ScPd5S (P4/mmm) | LDA | volume: 15 Å³ per atom
orthorhombic AlVZnO4 (Imma) | HISS | magnetic moment: 0.3 μB per atom
rhombohedral FeSi (R-3m) | r²SCAN | bulk modulus: 271 GPa; vs observed: FeSi (P213): bulk modulus = 168.9 GPa (ultrasonic interferometry with synchrotron X-rays)
cubic NbGaO4 (F-43m) | optB88-vdW | volume: 26 Å³ per atom; vs observed: NbGaO4 (C2): volume = 12.59 Å³/atom (diffraction)
cubic Si4C3Ge (P-43m), 6 GPa | PET-OMAD-S (machine-learned potential) (remark: metallic, and in good metals electrons carry most of the heat; the lattice part leaves out scattering by electrons, so may be too high) | mean lattice thermal conductivity at 300 K: 78.67 W/(m K) | mean lattice thermal conductivity at 300 K with a single isotope of each element: 95.81 W/(m K)
rhombohedral SbGa3P3As (R3m) | r²SCAN | formation energy: -0.2 eV per atom
tetragonal Ni2SrSi2 (I4/mmm) | rSCAN (remark: doubtful: it includes the strain energy of another functional's geometry) | formation energy: -0.5 eV per atom
rhombohedral Mg2KBO3Br2 (R32) | GGA-PBEsol | hole mass (harmonic mean over directions): 2.170 m_e | shear modulus (Hill average): 12.43 GPa | Young's modulus (Hill average): 32.81 GPa | elastic constant C11: 81.21 GPa | elastic constant C12: 29.87 GPa | elastic constant C13: 16.96 GPa
wurtzite ZnO (P63mc), -2% biaxial strain in the (10-10) plane | HSE | lattice constant c: 5.118 Å | density: 5.767 g/cm³ | mean distance to the nearest neighbour: 1.967 Å | shortest distance from Zn to its first shell of neighbours: 1.967 Å | longest distance from Zn to its first shell of neighbours: 1.976 Å | strain normal to the (10-10) plane: 2.157 %; vs observed: ZnO (wurtzite, P63mc): c = 5.207 Å (bulk, unstrained); unstrained ZnO (zincite, P63mc): density = 5.606 g/cm³
trigonal Mo2NbSiC4 (P3m1) | LAK | formation energy: 0.1 eV per atom
chalcopyrite MgSiP2 (I-42d), +1% uniaxial strain along [110] | DD-r2SCANH | calculated band gap: 2.2 eV; vs observed: unstrained MgSiP2 (chalcopyrite, I-42d): band gap = 2.03 eV
YPdAuAg (I-4m2) | r²SCAN | volume: 19 Å³ per atom